DSH run on SnO2 in P1 finished: theoretical E_g (direct) = 6.693 eV [measured: SnO2 (rutile, P42/mnm): band gap = 3.7 eV (0 K)]
rVV10 run on YHBrI in P63mc, -2% uniaxial strain along [0001] finished: theoretical E_g (direct) = 3.107 eV
HISS+SOC run on Sr4HfPbO8 in P2/m, +2.25% shear strain between [001] and [010] finished: theoretical E_g (direct) = 4.343 eV, E_strain = 1.661 meV/atom, shearing stress = 1.578 GPa
PBEsol0 run on cubic antiperovskite Mg3NSb, at 2 GPa finished: theoretical E_g (direct) = 2.220 eV [measured: Mg3NSb (Pm-3m): smallest direct gap = 1.3 eV (film, 295 K, optical absorption onset)]
r²SCAN+rVV10 run on SnS in P3m1, +1.5% biaxial strain in the (0001) plane, other dimensions held finished: theoretical E_g (direct) = 1.473 eV [measured: unstrained SnS (orthorhombic layered, Pnma): smallest direct gap = 1.33 eV (single crystal, 300 K, spectroscopic ellipsometry)]
TASK run on AgCuZnSiSe4 in I-4 finished: theoretical E_g (direct) = 1.745 eV
LC-ωPBE+SOC run on ordered Cs2CdSn0.5Si0.5 in Amm2 finished: theoretical E_g (direct) = 4.158 eV, modulus of rigidity (Hill average) = 5.79 GPa, Hill-averaged Young's modulus = 15.32 GPa, ν_VRH = 0.322, longitudinal sound velocity v_l (polycrystalline) = 2.251 km/s, aggregate shear-wave velocity V_S = 1.153 km/s
r²SCANh run on Sr4Zr3PbO12 in Im-3m, on the lattice of Ba4Zr3PbO12 finished: theoretical E_g (direct) = 3.776 eV
hybrid DFT (HSE06) run on Ba2HfS4 in I4/mmm, -2.25% biaxial strain in the (001) plane, other dimensions held finished: theoretical E_g (direct) = 1.410 eV
hybrid DFT (HSE06) run on Ag2InAlO4 in P-3m1, on the lattice of Ag2InGaO4 finished: theoretical E_g (direct) = 2.939 eV
hybrid DFT (HSE06) run on Pb6CdSTe6 in R3m, +1.5% biaxial strain in the (0001) plane, other dimensions held finished: theoretical E_g (direct) = 1.073 eV, E_strain = 4.447 meV/atom, mean in-plane stress σ_∥ (positive = tensile) = 1.429 GPa
DFT-PBEsol run on MgWO4 in I41/a finished: theoretical E_g (direct) = 3.027 eV [measured: MgWO4 (wolframite, monoclinic, P2/c): band gap = 4.06 eV]
hybrid DFT (HSE06) run on MgZnO2 in P-4m2, at 3 GPa finished: theoretical E_g (direct) = 3.632 eV [measured: MgZnO2 (alloy, P63mc): band gap = 4.5 eV (film)]
HSE06+D3(BJ) run on kawazulite (Bi2Te2Se), +3% uniaxial strain along [1-100], other dimensions held finished: theoretical E_g (direct) = 0.315 eV, E_strain = 7.399 meV/atom, uniaxial stress (tension positive) = 2.516 GPa [measured: Bi2Te2Se (R-3m): band gap = 0.3 eV (n-type)]
GW (G₀W₀@r²SCAN) run on orthorhombic HgO, -2% biaxial strain in the (001) plane finished: theoretical E_g (direct) = 3.076 eV
B3LYP run on Pb2CdSnTe4 in R-3m finished: theoretical E_g (direct) = 1.426 eV